Simulation summary

At the OFR2 level, a substitutional strontium impurity at the lanthanum site in Ca2Mg3La (P4/mmm) (1-in-4 replacement) shows a substitution energy of 0.2 eV.

According to r2SCAN, a neutral nitrogen-site vacancy in CaAsN (P2_1/m) (relative to the pure elements, supercell of 48 atoms) has a formation energy of 0.7 eV.

According to HISS, the (1 1 0) surface of Ag2CdSiSe2Te2 (Fmm2) (15.1 Å thin film) has a calculated smallest direct gap of 2.274 eV.

At the PBEsol level, a substitutional silver impurity at the rhodium site (site 1 of 2) in SrRh2 (P6_3/mmc) (x_Ag = 12.5%) shows a density of states within about 0.4 eV of the Fermi level of 1.029 states/eV per atom.

At the LDA level, SiAsS (P-1) shows a calculated smallest direct gap of 1.705 eV.

At the HSE12 level, the (10-10) surface of Li2IrSi3 (P6_3/mmc) (4.3 Å thin film) shows a work function of 4.2 eV.

At the PET-OMat-S (machine-learned potential) level, TaNb6Ru7 (C2/m) shows a bulk modulus of 228 GPa.

At the r2SCAN level, the (11-20) surface of Hg4ZnSe2Te3 (R3m) (4.4 Å thin film) shows an ionization potential of 5.4 eV.

According to LDA, a (100)-cut slab of SrPd2Si2 (around 8 Å in thickness) has a density of states within about 0.2 eV of the Fermi level of 0.607 states/eV per atom.

According to AM05, a substitutional germanium impurity at the oxygen site in 3R-CuInO2 (1-in-26 replacement) has a net spin moment of the cell of 2.001 μB and a largest spin moment on one atom of 0.396 μB.

At the PBEsol level, Au3TaSeS3 (R3m) shows a formation energy of -0.3 eV/atom.

According to HSE06, the (0 0 1) surface of MgY2 (Cmcm) (5.4 Å thin film) has a work function of 3.2 eV.

At the DD-r2SCANH level, a neutral antimony antisite on the indium site in InAl3As2Sb2 (R3m) (32 atoms/cell) shows a net spin moment of the cell of 0.002 μB and a largest spin moment on one atom of 0.002 μB.

According to PET-OMAD-S (machine-learned potential), Sr2AlGeBi (P2_1/m) has an elastic Debye temperature of 189.5 K.

According to HSE06, a neutral Se vacancy (site 3 of 6) in a sheet of In4Se3S (32-atom cell) (remark: doubtful) has an electron affinity of 4.7 eV.

At the r2SCAN level, a substitutional vanadium impurity at the titanium site (site 1 of 4) in Ti4ZnAl11 (P4mm) (x_V = 25%) shows a density of states within about 0.4 eV of the Fermi level of 0.354 states/eV per atom.

According to r2SCAN+D3(BJ)-ATM, a neutral germanium antisite on the silicon site (next to 2 Si and 2 Sn) in ordered Sn0.5Ge0.125Si0.375 (Amm2) (relative to the pure elements, supercell of 32 atoms) has a formation energy of -0.1 eV.

At the PBEsol level, a neutral rhodium antisite on the boron site in ScRh2CoB (P4/mmm) (relative to the pure elements, supercell of 30 atoms) shows a formation energy of 3.2 eV.

Experiment gives MgTiO3 (R-3) a volume of 10.25 Å³/atom (diffraction). At the r2SCAN level, MgTiO3 perovskite (Pnma) shows a volume of 10 Å³/atom.

At the HSE06 level, a neutral arsenic-site vacancy (site 1 of 6) in ordered GaP0.25As0.75 (P3m1) (relative to the pure elements, supercell of 48 atoms) (remark: doubtful: it includes the strain energy of another functional's geometry) shows a formation energy of 3.8 eV.

At the r2SCAN level, a substitutional bismuth impurity at the vanadium site in V3Ni (Pm-3n) (1-in-24 replacement) shows a lattice constant a of 4.676 Å, a mean distance from the doped site to its 14 nearest neighbours of 2.808 Å and a change in volume per atom of 2.671 %.

At the PET-OMat-S (machine-learned potential) level, the neutral calcium self-interstitial in Ca2Ru2O7 (Imma) (relative to the pure elements, supercell of 44 atoms) shows a formation energy of -2.7 eV.

At the PBEsol level, Sr4CaBi2O2 (P4/mmm) (remark: doubtful) shows a static dielectric constant of 28.

At the HSE06 level, the (0001) surface of Mg3Zr4 (P63/m) (5.0 Å film) shows a density of states within about 0.2 eV of the Fermi level of 0.930 states/eV per atom.